Computed values

With r²SCAN, we obtain for tetragonal MgRu2W (P4/mmm, no. 123) a density of states within about 0.2 eV of the Fermi energy of 0.343 states/eV per atom, a mean magnitude of the group velocity on the Fermi surface of 4.314 10⁵ m/s, a ħω_p (directional average) of 3.886 eV, an ab-plane unscreened plasma frequency of 4.492 eV, a free-carrier plasma energy in the c direction of 2.229 eV and a mean ρ_0 × λ over crystal directions of 19.07 10⁻¹⁶ Ω m².

With HSE, we obtain for monoclinic CdHg2S5SeZn3 (Cm, no. 8) (ε_biax = +1.2% in the (001) plane) a calculated lowest direct bandgap of 1.390 eV, a strain energy of 2.331 meV atom⁻¹ and a mean biaxial stress (tension positive) of 1.331 GPa.

Calculations on AlInN2 (P-4m2) with GGA-PBEsol yield a G_VRH of 78.69 GPa, a VRH-averaged elastic modulus E of 203.9 GPa, a maximum phonon frequency at Γ (simulation cell) of 648.1 cm⁻¹, a formation energy referenced to the F-43m phases of AlN and InN of 52.99 meV atom⁻¹, a ν_H of 0.296 and a longitudinal sound velocity v_l (polycrystalline) of 7.010 km s⁻¹.

With r²SCAN, we obtain for rhombohedral Hg2SSe3Zn2 (R3m, no. 160) an a of 4.111 Å, a cell parameter along the c axis of 41.19 Å, a theoretical density of 6.618 g cm⁻³ and a mean nearest-neighbour distance of 2.500 Å.

With HSE, we obtain for WRu3 (P63/mmc) a density of states within about 0.2 eV of the Fermi energy of 0.836 states/eV per atom.

With HSE, we obtain for ScIn3AlN5 (R3m) (+3% uniaxial strain along [1-100], other dimensions held) a mean nearest-neighbour distance of 2.074 Å, a shortest Al nearest-neighbour distance of 1.883 Å and a longest center-to-vertex distance in the Al coordination polyhedron of 2.125 Å.

Calculations on monoclinic Br2I2In2Pb (C2/m, no. 12) (ε_biax = +0.8% in the (100) plane) with CHGNet 0.3.0 (machine-learned potential) yield a strain energy of 0.164 meV atom⁻¹ and a mean biaxial stress (tension positive) of 0.083 GPa.

With r2SCAN+rVV10, we obtain for hexagonal B4TiV (P6/mmm, no. 191) (SL with (m, n) = (1, 1)) a calculated energy gap of 0.00 eV.

Calculations on CaHfCu2 (P4/mmm) with HSE yield a density of states within about 0.2 eV of the Fermi energy of 0.616 states/eV per atom and a mean magnitude of the group velocity on the Fermi surface of 4.294 10⁵ m/s.

With vdW-DF2, we obtain for HgSiF6 (R-3) a cell volume per atom of 13.3 Å³ per atom.

With r²SCAN, we obtain for hexagonal SiSn (P-6m2, no. 187) (ε_biax = -1% in the (0001) plane) a lowest zone-center optical phonon frequency (negative if imaginary) of 50.68 cm⁻¹, a mean phonon thermal conductivity κ_ph at a temperature of 300 K of 62.75 W/m-K, a lattice thermal conductivity κ_⊥ (normal to c) at 300 K of 68.83 W/m-K, a lattice thermal conductivity in the c direction at 300 K of 50.59 W/m-K and a lattice thermal conductivity (κ_xx + κ_yy + κ_zz)/3 at 300 K with one isotope per element of 73.43 W/m-K.

With SevenNet-0 (machine-learned potential), we obtain for trigonal Ga2Ni3Zn (P-3m1, no. 164) (remark: without LO-TO splitting) a highest Γ-point phonon frequency of 216 cm⁻¹.

Calculations on SrMg2Sn2 (I4/mmm) with PET-OMAD-S (machine-learned potential) (remark: without LO-TO splitting) yield a highest Γ-point phonon frequency of 242 cm⁻¹.

Calculations on cubic Nb3Pd (Pm-3n, no. 223) with LDA yield a density of states within about 0.2 eV of the Fermi energy of 1.205 states/eV per atom.

With LDA, we obtain for monoclinic AlAsGa2Te3 (Cm, no. 8) a lowest zone-center optical phonon frequency (negative if imaginary) of 33.95 cm⁻¹.

With GGA-PBEsol, we obtain for rhombohedral Bi2CaO6Pd (R3, no. 146) (remark: doubtful) an average electronic part of the relative permittivity of 7.712 and a mean long-wavelength refractive index of 2.777.

Calculations on trigonal Cl6CsInPb (P312, no. 149) (-2.4% strain along the [11-20] axis, no transverse cell relaxation) with MACE-MPA-0 (machine-learned potential) (remark: without LO-TO splitting) yield a highest Γ-point phonon frequency of 255 cm⁻¹.

With rSCAN, we obtain for rhombohedral Pt (R-3m, no. 166) (remark: doubtful: it includes the strain energy of another functional's geometry) an energy relative to fcc of 42.38 meV atom⁻¹.

With r²SCAN, we obtain for orthorhombic InNa3P2 (Ibam, no. 72) a longest center-to-vertex distance in the Na coordination polyhedron of 3.735 Å.

With r²SCAN, we obtain for tetragonal BCaPd3 (P4mm, no. 99) a cell volume per atom of 15.6 Å³ per atom.

With AFQMC, we obtain for rock-salt CaO (Fm-3m) (at 4 GPa) a cell volume per atom of 13.5 Å³ per atom. In experiments on CaO (Fm-3m) at ambient pressure, the volume is 13.92 Å³/atom (298 K, diffraction).

Calculations on BeO2 (Pa-3) with B1WC yield a calculated energy gap of 6.10 eV.

Calculations on rhombohedral BiGaO3 (R-3, no. 148) with r2SCAN+D3(BJ) yield a calculated energy gap of 3.44 eV.

With r²SCAN, we obtain for hexagonal CrS (P63/mmc, no. 194) (remark: not the ground state) a theoretical density of 4.190 g cm⁻³, a mean nearest-neighbour distance of 2.554 Å, an a of 3.574 Å, a cell parameter along the c axis of 6.023 Å and an average nearest-neighbor distance at the 6-coordinate S site of 2.554 Å. In experiments on it, the density is 4.85 g/cm³ (hexagonal) and a = 3.46, c = 5.76 Å (NiAs type, composition may deviate from nominal).

Calculations on tetragonal GeTiZr (P4/nmm, no. 129) with r²SCAN yield a resistivity ρ at 300 K of 50.9 μΩ·cm.

Calculations on tetragonal AlScSi (I41md, no. 109) with GGA-PBEsol yield a bulk elastic modulus of 94 GPa.

With HSE06+D3(BJ), we obtain for ZrNb2ReS8 (P3m1) (-1.6% biaxial strain in the (0001) plane) a calculated energy gap of 0.00 eV.

Calculations on tetragonal Al5CuNbTi (P4/mmm, no. 123) with BEEF-vdW yield a cell volume per atom of 15.8 Å³ per atom.

With GGA-PBEsol, we obtain for trigonal Ce2N2Te (P-3m1, no. 164) a C13 of 62.70 GPa, a C33 of 167.5 GPa, a C44 of 65.17 GPa, a ν_H of 0.284, a longitudinal sound velocity v_l (polycrystalline) of 4.826 km s⁻¹ and a S-wave velocity of the polycrystalline material of 2.648 km s⁻¹.

With WC, we obtain for orthorhombic O4PtRu (Cmmm, no. 65) a density of states within about 0.2 eV of the Fermi energy of 0.634 states/eV per atom.

Calculations on rhombohedral CdMgO2 (R3m, no. 160) with SCAN yield a cell volume per atom of 13.9 Å³ per atom.

With PBEsol+DMFT, we obtain for hexagonal NTi (P-62m, no. 189) a largest long-lived d-shell local moment in the paramagnetic state of 0.190 μB, a largest instantaneous d-electron local moment of 1.458 μB and a quasiparticle mass renormalisation of 1.194.